Simulation summary

Task: estimate the r2SCAN+rVV10 result for yttrium thiophosphate (P-1, No. 2).
Answer: first-order pressure coefficient of the electronic gap -87.7 meV/GPa, theoretical volume deformation potential of the band gap a_V 1.71 eV, theoretical volume deformation potential of the minimum direct band gap 2.20 eV and bulk modulus of elasticity 19.6 GPa

In the lab, BaTiS3 (P63/mmc) shows a bulk modulus of 55.4 GPa (powder, synchrotron XRD in a diamond anvil cell).
Q: What does DFT-r2SCAN give for barium titanium sulfide (Cmc21, No. 36)?
A: The first-order pressure coefficient of the electronic gap is -137 meV/GPa, the theoretical volume deformation potential of the band gap a_V is 6.07 eV, the theoretical volume deformation potential of the minimum direct band gap is 6.07 eV and the bulk modulus of elasticity is 44.3 GPa.

Task: estimate the DFT-r2SCAN result for krieselite (Al2F2GeO4).
Answer: first-order pressure coefficient of the electronic gap 51.1 meV/GPa, theoretical volume deformation potential of the band gap a_V -7.39 eV, theoretical volume deformation potential of the minimum direct band gap -7.39 eV and bulk modulus of elasticity 145 GPa

When Ag3AsS3 (R3c) is measured, the bulk modulus is 36.8 GPa (proustite, single crystal, 298 K, adiabatic).
Q: What does DFT-r2SCAN give for proustite (silver thioarsenite)?
A: The first-order pressure coefficient of the electronic gap is -85.1 meV/GPa, the theoretical volume deformation potential of the band gap a_V is 2.57 eV, the theoretical volume deformation potential of the minimum direct band gap is 0.72 eV and the bulk modulus of elasticity is 30.2 GPa.

Task: estimate the DFT-r2SCAN result for MgO6TiW (P-31c, No. 163).
Answer: first-order pressure coefficient of the electronic gap -7.1 meV/GPa, theoretical volume deformation potential of the band gap a_V 0.92 eV, theoretical volume deformation potential of the minimum direct band gap 0.39 eV and bulk modulus of elasticity 130 GPa

Task: estimate the DFT-r2SCAN result for AgF6Pd (Cc, No. 9).
Answer: first-order pressure coefficient of the electronic gap -6.8 meV/GPa, theoretical volume deformation potential of the band gap a_V 0.29 eV, theoretical volume deformation potential of the minimum direct band gap 0.19 eV, d ln μ/d ln V of the magnetic moment μ 0.03 and bulk modulus of elasticity 42.7 GPa

Q: What does DFT-r2SCAN give for BiO4Ru (Pc, No. 7)?
A: The first-order pressure coefficient of the electronic gap is -14.5 meV/GPa, the theoretical volume deformation potential of the band gap a_V is 1.91 eV, the theoretical volume deformation potential of the minimum direct band gap is 3.27 eV, the d ln μ/d ln V of the magnetic moment μ is 0.65 and the bulk modulus of elasticity is 132 GPa.

Task: estimate the DFT-r2SCAN result for AlInIrO6 (P-31c, No. 163).
Answer: first-order pressure coefficient of the electronic gap -3.4 meV/GPa, theoretical volume deformation potential of the band gap a_V 0.61 eV, theoretical volume deformation potential of the minimum direct band gap 0.63 eV, d ln μ/d ln V of the magnetic moment μ 0.20 and bulk modulus of elasticity 177 GPa

Task: estimate the r2SCAN+U result for Mg14ZnCrO16 (Pmmm).
Answer: first-order pressure coefficient of the electronic gap -7.2 meV/GPa, theoretical volume deformation potential of the band gap a_V 1.20 eV, d ln μ/d ln V of the magnetic moment μ 0.05 and bulk modulus of elasticity 167 GPa

Task: estimate the r2SCAN+U result for BaSr2CoO5 (I4/mcm).
Answer: first-order pressure coefficient of the electronic gap -19.0 meV/GPa, theoretical volume deformation potential of the band gap a_V 1.65 eV, theoretical volume deformation potential of the minimum direct band gap 1.65 eV, d ln μ/d ln V of the magnetic moment μ 0.08 and bulk modulus of elasticity 86.8 GPa

Task: estimate the r2SCAN+rVV10 result for skutterudite Ir2Sn3Te3 (R-3, No. 148).
Answer: first-order pressure coefficient of the electronic gap 29.8 meV/GPa, theoretical volume deformation potential of the band gap a_V -2.91 eV, theoretical volume deformation potential of the minimum direct band gap -2.91 eV and bulk modulus of elasticity 97.6 GPa

Q: What does DFT-r2SCAN give for zircon-type terbium(III) arsenate (remark: 4f levels left out)?
A: The first-order pressure coefficient of the electronic gap is 41.5 meV/GPa, the theoretical volume deformation potential of the band gap a_V is -5.85 eV, the theoretical volume deformation potential of the minimum direct band gap is -5.85 eV and the bulk modulus of elasticity is 141 GPa.

Q: What does DFT-r2SCAN give for melilite-type Ba2Ge2MgO7?
A: The first-order pressure coefficient of the electronic gap is 49.9 meV/GPa, the theoretical volume deformation potential of the band gap a_V is -4.04 eV, the theoretical volume deformation potential of the minimum direct band gap is -4.46 eV and the bulk modulus of elasticity is 80.9 GPa.

Task: estimate the DFT-r2SCAN result for sodium gallate (Pna21, No. 33).
Answer: first-order pressure coefficient of the electronic gap 35.2 meV/GPa, theoretical volume deformation potential of the band gap a_V -2.77 eV, theoretical volume deformation potential of the minimum direct band gap -2.77 eV and bulk modulus of elasticity 78.8 GPa

Q: What does DFT-r2SCAN give for La5S8Tl (I-4, No. 82)?
A: The first-order pressure coefficient of the electronic gap is -61.6 meV/GPa, the theoretical volume deformation potential of the band gap a_V is 4.11 eV, the theoretical volume deformation potential of the minimum direct band gap is 2.82 eV and the bulk modulus of elasticity is 66.7 GPa.

Q: What does r2SCAN+rVV10 give for C4H14Cl4HgN2 (P21/c, No. 14)?
A: The first-order pressure coefficient of the electronic gap is -57.8 meV/GPa, the theoretical volume deformation potential of the band gap a_V is 1.25 eV, the theoretical volume deformation potential of the minimum direct band gap is 0.92 eV and the bulk modulus of elasticity is 21.6 GPa.

Task: estimate the DFT-r2SCAN result for Ga2Na4S5 (P21/c, No. 14).
Answer: first-order pressure coefficient of the electronic gap 83.8 meV/GPa, theoretical volume deformation potential of the band gap a_V -2.60 eV, theoretical volume deformation potential of the minimum direct band gap -2.60 eV and bulk modulus of elasticity 31.0 GPa

Task: estimate the DFT-r2SCAN result for orthorhombic O5Tb2Ti (remark: 4f levels left out).
Answer: first-order pressure coefficient of the electronic gap 10.7 meV/GPa, theoretical volume deformation potential of the band gap a_V -1.59 eV, theoretical volume deformation potential of the minimum direct band gap -1.47 eV and bulk modulus of elasticity 149 GPa

Q: What does r2SCAN+rVV10 give for RbMgCl3 (P63/mmc)?
A: The first-order pressure coefficient of the electronic gap is 171 meV/GPa, the theoretical volume deformation potential of the band gap a_V is -4.94 eV, the theoretical volume deformation potential of the minimum direct band gap is -4.94 eV and the bulk modulus of elasticity is 28.9 GPa.

Q: What does DFT-r2SCAN give for B2CaIrO6 (R-3, No. 148)?
A: The first-order pressure coefficient of the electronic gap is -2.3 meV/GPa, the theoretical volume deformation potential of the band gap a_V is 0.31 eV, the theoretical volume deformation potential of the minimum direct band gap is 0.03 eV, the d ln μ/d ln V of the magnetic moment μ is 0.29 and the bulk modulus of elasticity is 132 GPa.

Q: What does DFT-r2SCAN give for ilmenite-type zinc metastannate (R-3, No. 148)?
A: The first-order pressure coefficient of the electronic gap is 27.7 meV/GPa, the theoretical volume deformation potential of the band gap a_V is -4.60 eV, the theoretical volume deformation potential of the minimum direct band gap is -4.38 eV and the bulk modulus of elasticity is 166 GPa.

Task: estimate the r2SCAN+U+rVV10 result for Ni(PF6)2 (P-1).
Answer: first-order pressure coefficient of the electronic gap 38.0 meV/GPa, theoretical volume deformation potential of the band gap a_V -1.14 eV, theoretical volume deformation potential of the minimum direct band gap -1.07 eV, d ln μ/d ln V of the magnetic moment μ -0.01 and bulk modulus of elasticity 29.9 GPa

Q: What does DFT-r2SCAN give for Mg2P3Sr2 (C2/m, No. 12)?
A: The first-order pressure coefficient of the electronic gap is -4.7 meV/GPa, the theoretical volume deformation potential of the band gap a_V is 0.26 eV, the theoretical volume deformation potential of the minimum direct band gap is 0.18 eV and the bulk modulus of elasticity is 54.7 GPa.

Task: estimate the r2SCAN+rVV10 result for (NH4)2Zn(H2P2O7)2·2H2O (P-1, No. 2).
Answer: first-order pressure coefficient of the electronic gap 82.0 meV/GPa, theoretical volume deformation potential of the band gap a_V -1.84 eV, theoretical volume deformation potential of the minimum direct band gap -1.73 eV and bulk modulus of elasticity 22.5 GPa